- CdBeTe2 [Pna21]: r2SCAN+rVV10 theoretical density 5.63 g cm⁻³, signed distance to the hull of all other phases (positive above) 18 meV per atom, cohesive energy 3.03 eV per atom
- h-YInO3: HSE06 calculated lowest direct bandgap 3.91 eV, theoretical density 6.00 g cm⁻³, signed distance to the hull of all other phases (positive above) 1 meV per atom
- Pd5AgP (palladium silver phosphide) [P4/mmm, No. 123]: r²SCAN ΔHf -0.33 eV per atom
- Ca3(BO3)2 [R-3c]: r²SCAN net magnetization 0.00 μ_B/atom
- Tb-Pd-Ga compound TbPdGa2 [Cmcm, No. 63], (112) face: r²SCAN surface formation energy 1.31 J m-2
- ordered HgSn0.5Si0.5P2 [I-4, No. 82]: HSE06 atomic volume 23.1 A^3/atom
- Zr-Rh-Au compound ZrRh2Au [P4/mmm, No. 123], (212) face: r²SCAN surface formation energy 2.14 J m-2
- CaCd24Be7O32 (calcium cadmium beryllium oxide) [Cm, No. 8]: HSE06 net magnetization 0.00 μ_B/atom
- Co-Cu compound CoCu [P3m1, No. 156]: r²SCAN ΔHf 0.04 eV per atom
- Sc4SiN3 [P63/mmc]: r²SCAN elongation of the Wulff shape 1.61, flatness of the Wulff construction 1, Wulff area ratio A_{hkl}/A_total for the dominant form 55 %, mean surface energy of the equilibrium morphology 1.738 J m-2, 5 nm particle formation energy -1.593 eV per atom, equilibrium crystal shape (ECS) sphericity Ψ 0.91
- Ho2Cu2Zn [P4/mbm], (301) surface: r²SCAN surface formation energy 1.16 J m-2
- Ca23Hf4GeO32 [Cm, No. 8]: r²SCAN bulk elastic modulus 103 GPa
- tetragonal BaO2 [I4/mmm, No. 139], H interstitial (H_i): derived from the study of a defect (r2SCAN, against HSE06's band edges), and from the study of self-trapping (r2SCAN, with the carrier's self-interaction removed) energy cost of replacing a hole with a proton 0.73 eV
- La5CuPb3 [P63/mcm], (11-22) surface: r²SCAN surface formation energy 0.82 J m-2
- HfAl2Ge (hafnium aluminum germanide) [I4/mmm, No. 139]: r2SCAN+rVV10 atomic volume 16.8 A^3/atom
- Mg-Zr-Sn compound MgZr6Sn [P-6m2, No. 187], dilute Sb solute: r²SCAN solution energy of Sb -2.07 eV, solution energy of Sb at the solubility limit 0.24 eV, Sb solute misfit volume ΔV -1.1 Å3
- ScMn6Ge6 [P6/mmm]: r²SCAN ΔHf -0.29 eV per atom
- Re-Co compound Re5Co2 [R-3m, No. 166]: r²SCAN theoretical density 17.91 g cm⁻³, signed distance to the hull of all other phases (positive above) 206 meV per atom, cohesive energy 6.54 eV per atom, DOS(EF) 0.86 per eV per atom
- Ni3O4 [Cmmm]: r2SCAN+U shear modulus 89 GPa, Young's modulus E 226 GPa
- Zr5N2 (zirconium nitride) [C2/c, No. 15]: RPBE DFT-RPBE adsorption energy E_ads of H -1.06 eV
- Ti4GeN2 [P6_3/mmc, No. 194]: r²SCAN atomic volume 12.6 A^3/atom
- tugarinovite (MoO2), (10-2) face: r²SCAN vacuum work function 4.83 eV [lab value: MoO2 (P21/c): work function = 5.9 eV (photoemission spectroscopy)]
- YCoC2 (yttrium cobalt carbide) [Amm2, No. 38]: r²SCAN elongation of the Wulff shape 1.08, flatness of the Wulff construction 1.22, mean surface energy of the equilibrium morphology 1.713 J m-2, 5 nm particle formation energy -0.210 eV per atom, equilibrium crystal shape (ECS) sphericity Ψ 0.89
- stannite Cu2CdSiTe4 [I-42m]: HSE06 with spin-orbit coupling where it matters, at 300 K valence-band DOS effective mass md* from HSE06 0.60 m₀
- Ba3Si6O12N2 [P-3], neutral Ba vacancy, Ba-rich: r²SCAN defect formation energy 11.17 eV
- Ho-Ni-Ga compound HoNiGa4 [Cmcm, No. 63]: r²SCAN atomic volume 16.6 A^3/atom [lab value: volume = 16.76 Å³/atom (diffraction)]
- RbGaTe2 (rubidium gallium telluride) [I4/mcm, No. 140]: r²SCAN ε_elec from r2SCAN 6.39
- Ti2GaN [P63/mmc], (10-10) surface: r²SCAN CO adsorption energy (r2SCAN) -1.557 eV
- Ca4Ni3(CN)2C [C2/m, No. 12]: LDA atomic volume 13.9 A^3/atom
- NiGeF6 [R-3, No. 148]: r2SCAN+U net magnetization 0.00 μ_B/atom
- TiO2 (titanium oxide) [P3_221, No. 154]: r²SCAN atomic volume 18.0 A^3/atom [lab value: TiO2 (P42/mnm): volume = 10.38 Å³/atom (diffraction)]
- Na3U4O12 (sodium uranium oxide) [Im-3, No. 204]: r²SCAN (remark: the magnetic order is undecided) net magnetization 0.00 μ_B/atom